Formula & Space group & System & Functional & Remark & Result & measured \\
\hline
Sr4Fe4O11 & Cmmm, orthorhombic & S incorporated on the O sublattice (S_O) (site 1 of 3), 1 in every 22 substituted & HSEsol & not the ground state & N(E) within ~0.4 eV of E_F 0.001 states/eV per atom; total spin magnetic moment of the cell 34 μB; max. atomic spin moment m_s 4.093 μB & - \\
TaV3Mn2Os2 & I4mm, tetragonal & - & MS-PBEl & doubtful: it includes the strain energy of another functional's geometry & E_f -0.30 eV atom⁻¹ & - \\
CuRhSnSe4 & Imma, orthorhombic & Cd incorporated on the Rh sublattice (Cd_Rh), 1 in every 4 substituted & DFT (PBEsol) & doubtful & total spin magnetic moment of the cell 0.228 μB; max. atomic spin moment m_s 0.021 μB & - \\
Hf2Sn2S3Se5 & P3m1 & Br substituting for Se (site 3 of 5), 1 in 15 & HSE06+D3(BJ) & - & theoretical E_LUMO − E_HOMO 0.000 eV & - \\
BaO6Br2 (010) & C2/c, monoclinic & t_film = 8.1 Å & DFT (r2SCAN) & - & mean nearest-neighbour distance 1.774 angstrom; separation of the film's two opposite outermost atomic planes 6.655 angstrom; closest atom–atom distance 1.625 angstrom & - \\
orthorhombic copper germanate & - & Co incorporated on the Cu sublattice (Co_Cu), 1 in every 6 substituted & hybrid DFT (HSE06) & not the ground state & theoretical maximum gap around the Fermi energy 2.917 eV; theoretical E_LUMO − E_HOMO 2.917 eV; total spin magnetic moment of the cell 8 μB; max. atomic spin moment m_s 2.662 μB & undoped CuGeO3 (orthorhombic chain germanate, Pmma): band gap = 3.5 eV (optical absorption) \\
BaPdIn (001) & C2/m, monoclinic & t_film = 11.4 Å & DFT (PBEsol) & - & WF 2.28 eV & - \\
PbCd3SSe3 & Pmm2, orthorhombic & - & PET-OMAD-S (machine-learned potential) & - & average volume per atom 29.5 Å³ per atom & - \\